- Fe3Al13 [R3c, no. 161]: r2SCAN D_calc 3.77 g cm⁻³, E_compound − E_competing phases 15 meV/atom, atomization energy per atom 3.95 eV atom⁻¹, total DOS at the Fermi energy 0.42 per eV per atom
- Y2Ag5 [Ibam, no. 72]: r2SCAN atomic volume 21.1 Å3/atom
- Ti4NiAg [P4/mmm, no. 123]: r2SCAN (remark: the magnetic order is undecided) magnetic moment 0.00 μB/atom
- ZrAsTe [P4/nmm, no. 129]: HSE06 calculated electronic band gap 0.00 eV
- Ta3W [Immm, no. 71], Cr at infinite dilution: r2SCAN enthalpy of dissolution per Cr atom 0.47 eV, Cr solution enthalpy at saturation 0.47 eV, misfit volume of Cr -3.8 Å³, solute–vacancy binding energy of chromium 0.16 eV
- Ti(CO3)2 (titanium(IV) carbonate) [P21/c, no. 14]: HSEsol calculated minimum vertical gap between the valence and conduction bands 3.54 eV, D_calc 2.59 g cm⁻³, E_compound − E_competing phases -7 meV/atom
- MgHg2 [I4/mmm]: derived from r²SCAN, and from the RPA on the lowest face (on RPBE's orbitals, with r²SCAN's relaxation) shear modulus–atomic spacing product normalised to the RPA surface energy γ_RPA 6.15
- Bi12SnO20 [I23], interstitial N: the study of a defect (r²SCAN, against HSE06's band edges) E_form (mid-gap Fermi level, growth conditions favoring the defect) 4.31 eV, interstitial formation energy at mid-gap (elemental reference) 3.28 eV
- ZnAlAsSe [R3m]: HSE06+D3 calculated minimum vertical gap between the valence and conduction bands 2.56 eV, calculated band gap in the presence of spin-orbit coupling 2.45 eV, D_calc 4.62 g cm⁻³, E_compound − E_competing phases 4 meV/atom
- Mo3N2 [Immm, no. 71]: r²SCAN+rVV10 atomic volume 11.1 Å3/atom
- TiWP2 [Imm2, no. 44]: r2SCAN ΔEf -0.88 eV atom⁻¹
- anti-NiAs-type rhodium monoboride: r2SCAN bulk modulus K 295 GPa
- Hf2ON2 [P1], interstitial Zn: the study of a defect (r²SCAN, against HSE06's band edges) E_form (mid-gap Fermi level, growth conditions favoring the defect) 2.31 eV, interstitial formation energy at mid-gap (elemental reference) 2.31 eV
- SrTeO4 (strontium tellurate) [Pbcn, no. 60]: HSE06 magnetic moment 0.00 μB/atom
- V2Pt3 [Immm, no. 71]: r2SCAN ΔEf -0.62 eV atom⁻¹
- La5Ge3N [P63/mcm], (10-11) surface: r²SCAN+rVV10 (remark: perhaps lowered by a distortion) surface energy σ 1.08 J/m²
- Bi2MnTe4 [R-3m]: optB88-vdW largest site-resolved magnetic moment 4.24 μB, saturation magnetization 0.00 T, energy of the lowest non-ferromagnetic order relative to the ferromagnetic state -18 meV per magnetic atom [experimental value: ordered moment 4.04 μB (for Mn, 10 K, neutron powder diffraction)]
- Rb8Na15AgSb8Se32 [I-4, no. 82]: HSEsol calculated band gap in the presence of spin-orbit coupling 2.20 eV, D_calc 3.87 g cm⁻³, E_compound − E_competing phases 1 meV/atom
- Ta9VO25 [I-4, no. 82]: r2SCAN atomic volume 13.5 Å3/atom
- KAg2PS4 [I-42m, no. 121]: r2SCAN D_calc 3.79 g cm⁻³, E_compound − E_competing phases -19 meV/atom, atomization energy per atom 3.32 eV atom⁻¹
- BaSrLuBiO6 [Pc, no. 7]: r2SCAN ΔEf -2.66 eV atom⁻¹
- beta-Nb2N [P-31m], neutral N vacancy: r²SCAN with the RPA's correction V_N formation energy (RPA-corrected) 3.47 eV
- Cu16Zn7Sn8VS32 [P1, no. 1]: r2SCAN D_calc 4.57 g cm⁻³, E_compound − E_competing phases 28 meV/atom, atomization energy per atom 3.66 eV atom⁻¹
- MoCd11As24 [P2, no. 3]: r²SCAN+rVV10 calculated electronic band gap 0.00 eV